First-principles data

Ir3RhAl6 (P3m1), neutral Ir vacancy (site 2 of 3), 30-atom cell; r2SCAN meta-GGA; average outward movement of the atoms coordinating the defect site: 0.047 Å; displacement d_max of the most displaced host atom: 0.212 Å
Ca2TiRh4As3 (P-4m2), P substituting for As (4-fold site), 1 in 9; rev-vdW-DF2; near-Fermi-level density of states (DOS, window half-width ≈ 0.4 eV): 0.606 states/eV per atom
LaCoC (P21/c), (010) surface, 9.3 Å film; DFT-LDA; near-Fermi-level density of states (DOS, window half-width ≈ 0.2 eV): 0.519 states/eV per atom
MgSc₃Pd₂ (P4/mmm, #123), (110) facet, 11.9 Å thin film; MACE-MPA-0 (machine-learned potential); γ_surf: 1.02 J m⁻²
Ti₂Ru₃Ni₂Al₃ (P4mm, #99); PET-OMat-S (machine-learned potential); bulk modulus: 180 GPa
LuAu₃, film, in (100) orientation,, t ≈ 7 Å, outermost Au atoms replaced with Ag; r²SCAN-L; E_vac − EF: 4.00 eV
InGaSSe (C2/m, #12), Ge incorporated on the Ga sublattice, substitution level 1/6; r²SCAN+rVV10; net spin magnetic moment per cell: 1 μB; maximum local spin moment: 0.189 μB
BaCaZnP₂ (Cmc2₁, #36), (100) facet, 8.3 Å thin film; HSE06 hybrid DFT; calculated band gap Eg: 1.47 eV
6H-barium ruthenate (P6₃/mmc, #194), N incorporated on the O sublattice (site 1 of 2), substitution level 1/18; r2SCAN meta-GGA; near-Fermi-level density of states (DOS, window half-width ≈ 0.4 eV): 0.610 states/eV per atom
Ga5PAs3Sb (Cm), Sn substituting for Sb, 1 in 5; SG4 (remark: doubtful: it includes the strain energy of another functional's geometry); substitution energy E_sub: 0.62 eV
Ba3Ru2ZnO9 (P-3m1); vdW-DF2; near-Fermi-level density of states (DOS, window half-width ≈ 0.4 eV): 0.639 states/eV per atom
Ti5In4Ga (P4/mmm); DFT (PBEsol); V/N: 17.7 A^3/atom
lanthanum fluorosulfide (LaSF) (Pnma, #62), Br incorporated on the F sublattice, substitution level 1/8; DSH; calculated width of the largest electronic gap close to EF: 4.452 eV; calculated E_gap (HOMO-LUMO): 4.452 eV; vs lab value: undoped LaSF (P4/nmm): band gap = 2.71 eV (powder, diffuse reflectance)
RuZn₄ (I4/m, #87), Cd incorporated on the Zn sublattice, substitution level 1/20; HSE06 hybrid DFT; near-Fermi-level density of states (DOS, window half-width ≈ 0.4 eV): 0.226 states/eV per atom
Ir₄Pt₅ (I4/mmm, #139); MACE-MPA-0 (machine-learned potential); frequency of the lowest Γ-point optical mode (negative values denote imaginary frequencies): 96.49 1/cm
Hf₂TiV₂S₁₀ (P3̄m1, #164), neutral Ti antisite on the vanadium site, simulation box of 45 atoms; HSEsol; net spin magnetic moment per cell: 5.001 μB; maximum local spin moment: 1.189 μB
Nb2Mo8CuPtAl4 (Cm); DFT-LDA; calculated band gap Eg: 0.00 eV
SrY₄Rh₅ (P4/mmm, #123); MACE-MPA-0 (machine-learned potential); Voigt–Reuss–Hill shear modulus: 35.07 GPa; Hill Young's modulus EH: 93.28 GPa; elastic stiffness constant C11: 141.8 GPa; elastic stiffness constant C12: 67.51 GPa; elastic stiffness constant C13: 64.71 GPa; elastic stiffness constant C33: 144.5 GPa
Pd₂CuSn (P4/mmm, #123), neutral Sn antisite on the Pd site, simulation box of 32 atoms; r2SCAN meta-GGA; average outward movement of the atoms coordinating the defect site: 0.041 Å; displacement d_max of the most displaced host atom: 0.198 Å
HfZr2V2N5 (R-3m); r2SCAN meta-GGA (remark: not the ground state; doubtful); near-Fermi-level density of states (DOS, window half-width ≈ 0.4 eV): 0.567 states/eV per atom
Mn2Co4AlSi (C2/m); HSE06 hybrid DFT; calculated band gap Eg: 0.00 eV
Mn2Co3Ni3 (P4mm), Cu substituting for Co (next to 4 Co, 4 Mn and 4 Ni), 16.7% Cu; TASK; near-Fermi-level density of states (DOS, window half-width ≈ 0.4 eV): 0.736 states/eV per atom; spin polarization near EF: -62.07 %; net spin magnetic moment per cell: 27.1 μB; maximum local spin moment: 3.641 μB
Sc₅Ir₄In (P4/mmm, #123); PET-OMAD-S (machine-learned potential); V/N: 17.4 A^3/atom
Cd₂Zn₅S₅Se₂ (R3m, #160), Sb incorporated on the Se sublattice (next to 1 Cd and 3 Zn), x_Sb = 12.5%; r2SCAN meta-GGA; unit-cell edge length a: 3.956 Å; unit cell dimension c: 68.87 Å; average distance from the dopant site to its 4 nearest neighbors: 2.612 Å; relative change in volume per atom: 0.786 %
ScAuIn₅ (P4/mmm, #123); r²SCAN+rVV10; near-Fermi-level density of states (DOS, window half-width ≈ 0.4 eV): 0.413 states/eV per atom
Hf₂TiRh₂NiAl₃ (Amm2, #38), neutral Al antisite on the Rh site, simulation box of 27 atoms; r2SCAN meta-GGA; near-Fermi-level density of states (DOS, window half-width ≈ 0.4 eV): 0.397 states/eV per atom
Pd₃AuCu (C2/c, #15), (001) facet, 4.5 Å thin film; r2SCAN meta-GGA; E_vac − EF: 5.23 eV
double perovskite Ca₂CrSbO₆, (010) facet, 8.3 Å thin film; HSE06 hybrid DFT; E_vac − EF: 5.39 eV
CaCoSi (P4/nmm), (100) surface, 17.4 Å film; r2SCAN meta-GGA; near-Fermi-level density of states (DOS, window half-width ≈ 0.2 eV): 0.664 states/eV per atom
Hf4CN (I41md), (110) surface, 10.7 Å film; HSE12s (remark: doubtful: it includes the strain energy of another functional's geometry); γ_surf: 2.72 J m⁻²
SrYGa₄ (I4̄m2, #119), (100) facet, 4.2 Å thin film; MACE-MPA-0 (machine-learned potential); γ_surf: 0.88 J m⁻²
ScInCrF₆ (C2, #5); SevenNet-l3i5 (machine-learned potential); bulk modulus: 27 GPa